{"formula": "LaY5O9", "sg": "Cm", "case": "Sr substituting for Y (site 3 of 5), 20% Sr", "xc": "DFT (PBE)", "calculated maximum bandgap in the neighbourhood of the Fermi energy [eV]": 3.819, "calculated energy gap between occupied and unoccupied states [eV]": 0.017}
{"formula": "YNbO₄", "sg": "P2₁", "case": "neutral O monovacancy (next to 2 Nb, 3 O and 2 Y), 24-atom host supercell", "xc": "HSE06@PBE", "calculated maximum bandgap in the neighbourhood of the Fermi energy [eV]": 3.220, "calculated energy gap between occupied and unoccupied states [eV]": 1.011, "experiment": "undoped YNbO4 (monoclinic fergusonite, C2/c): band gap 4.55 eV (powder, UV-vis diffuse reflectance)"}
{"formula": "NiSi3P4", "sg": "I-42m", "xc": "DFT (PBEsol)", "calculated maximum bandgap in the neighbourhood of the Fermi energy [eV]": 0.274, "calculated energy gap between occupied and unoccupied states [eV]": 0.274}
{"formula": "WMoSeTe₃", "sg": "P3m1", "case": "neutral O in an interstitial position, 24-atom host supercell", "xc": "PBE0@PBE", "calculated maximum bandgap in the neighbourhood of the Fermi energy [eV]": 1.659, "calculated energy gap between occupied and unoccupied states [eV]": 1.659}
{"formula": "TaNbO5", "sg": "Pmc21", "case": "Ru substituting for Ta, 1 in 4", "xc": "HSEsol", "remark": "doubtful", "calculated maximum bandgap in the neighbourhood of the Fermi energy [eV]": 1.786}
{"formula": "Ga5Al3Se8", "sg": "P3m1", "xc": "vdW-DF", "calculated maximum bandgap in the neighbourhood of the Fermi energy [eV]": 1.288, "calculated energy gap between occupied and unoccupied states [eV]": 1.288}
{"formula": "InGa₂P₂As", "sg": "P3m1", "case": "S substituting for P (next to 4 Ga), substitution level 1/8", "xc": "hybrid DFT (HSE06)", "calculated maximum bandgap in the neighbourhood of the Fermi energy [eV]": 1.041, "calculated energy gap between occupied and unoccupied states [eV]": 0.000}
{"formula": "W₃S₄Se₂", "sg": "P3m1", "case": "I substituting for S (site 2 of 4), substitution level 1/16", "xc": "r2SCAN+rVV10", "calculated maximum bandgap in the neighbourhood of the Fermi energy [eV]": 0.555, "calculated energy gap between occupied and unoccupied states [eV]": 0.000}
{"formula": "α-Hg₃S₂Cl₂", "xc": "hybrid DFT (HSE06)", "calculated maximum bandgap in the neighbourhood of the Fermi energy [eV]": 3.181, "calculated energy gap between occupied and unoccupied states [eV]": 3.181, "experiment": "band gap 2.56 eV (indirect)"}
{"formula": "ZrSiC₂", "sg": "P3m1", "case": "neutral C monovacancy (next to 1 Si and 3 Zr), 32-atom host supercell", "xc": "HSEsol", "calculated maximum bandgap in the neighbourhood of the Fermi energy [eV]": 0.752, "calculated energy gap between occupied and unoccupied states [eV]": 0.197}
{"formula": "TiPtGe", "sg": "R3m", "case": "neutral O interstitial, under -0.5% of biaxial strain in the (111) plane, 24-atom cell", "xc": "hybrid DFT (HSE06)", "calculated maximum bandgap in the neighbourhood of the Fermi energy [eV]": 1.288, "calculated energy gap between occupied and unoccupied states [eV]": 1.288}
{"formula": "Pb₆SSe₃Te₂", "sg": "P3m1", "case": "Li substituting for Pb (site 6 of 6), substitution level 1/18", "xc": "AM05", "calculated maximum bandgap in the neighbourhood of the Fermi energy [eV]": 0.656, "calculated energy gap between occupied and unoccupied states [eV]": 0.000}